hexagonal Lu₆MnTe₂ (P6̄2m) | r²SCAN | atomic volume: 25.3 Å³ per atom
tetragonal TaNb₄Si₃ (I4/mcm) | GGA-PBE | formation energy per atom: -0.68 eV per atom
monoclinic K₂Ba₄S₅ (P2/m) | r2SCAN+rVV10 | formation energy per atom: -2.04 eV per atom
trigonal Ga₃Te₃I₂Br (P31m) | r2SCAN+rVV10 | magnetic moment: 0.00 Bohr magnetons per atom
Pt2CuCd (P4/mmm) | r²SCAN | formation energy per atom: -0.25 eV per atom
tetragonal AgPO₃ (P4₁22) | GGA-PBE | crystallographic density D_x: 2.41 g cm⁻³ | E_coh: 4.59 eV per atom
orthorhombic NaPdPt (Cmcm) | r²SCAN | atomic volume: 17.7 Å³ per atom
triclinic Sn₂WO₃F₄ (P1̄), spin-restricted | r2SCAN+rVV10 | computed E_gap: 0.99 eV
trigonal RbCaLuSe₃ (P3m1) | r2SCAN+rVV10 | formation energy per atom: -2.02 eV per atom
rhombohedral Ti₃As₂Te₂ (R3̄m) | rev-vdW-DF2 | formation energy per atom: -0.83 eV per atom
tetragonal Rb₂PtCl₄ (P4/mmm), compare: mixture | PBEsol against the same mixture | ΔE vs. competing-phase mixture (PBEsol): 6 meV per atom
tetragonal BaAg₂GeS₄ (I4̄2m) | two-component LDA | bulk positron lifetime: 218 ps
tetragonal Ca₄ScSbSe₄ (I4/m) | vdW-DF3-opt2 | crystallographic density D_x: 4.19 g cm⁻³ | decomposition energy ΔE_d (compound minus competing phases): 74 meV per atom
orthorhombic Ti₃BeN (Cmcm) | r²SCAN | atomic volume: 12.5 Å³ per atom
CdAsO2Br (P1) | HSE06+D3 | magnetic moment: 0.00 Bohr magnetons per atom
scheelite-type LuPO₄ | GGA-PBEsol | constant-volume pressure rise per kelvin at 300 K from DFT-PBEsol: 3.81 MPa/K
tetragonal K₃CrS₄ (P4̄2₁c) | r²SCAN | formation energy per atom: -1.12 eV per atom
CaHI (P4/nmm) | r2SCAN+rVV10 | atomic volume: 23.4 Å³ per atom [measured: volume = 24.70 Å³/atom (diffraction)]
cubic RbKLiAlF₆ (F4̄3m) | r²SCAN | bulk modulus K: 54 GPa
monoclinic Li₅Fe₃Si₂O₁₀ (C2) | r2SCAN+U | atomic volume: 8.6 Å³ per atom
cubic GdTe (Fm3̄m) | GGA-PBE | crystallographic density D_x: 7.73 g cm⁻³ | E_coh: 4.49 eV per atom | density of states at the Fermi level: 1.23 per eV per atom
Cu3SbSe3 (R-3) | r²SCAN | crystallographic density D_x: 6.08 g cm⁻³ | decomposition energy ΔE_d (compound minus competing phases): 72 meV per atom | E_coh: 3.26 eV per atom
SrRu2Si2 (I4/mmm), no spin | GGA-PBE | crystallographic density D_x: 6.22 g cm⁻³ | E_coh: 5.51 eV per atom | density of states at the Fermi level: 0.39 per eV per atom
tetragonal Ti₃TaC₄ (I4/mmm) | GGA-PBE | formation energy per atom: -0.83 eV per atom